BaFeO3 (space group C2/m); r2SCAN (remark: the magnetic order is undecided); magnetic moment 0.0 Bohr magnetons per atom; vs experimental value: BaFeO3 (cubic perovskite, Pm-3m): saturation moment per atom 0.7 μB (powder, in a saturating field, magnetisation)
ZrMoI2Br4 (space group C2/m); r2SCAN+U+rVV10; magnetic moment 0.2 Bohr magnetons per atom
NaTi₂O₄ (space group P1, #1); r2SCAN+U; magnetic moment 0.1 Bohr magnetons per atom
RhTeCl (space group P6₃mc, #186); r2SCAN+D4; magnetic moment 0.0 Bohr magnetons per atom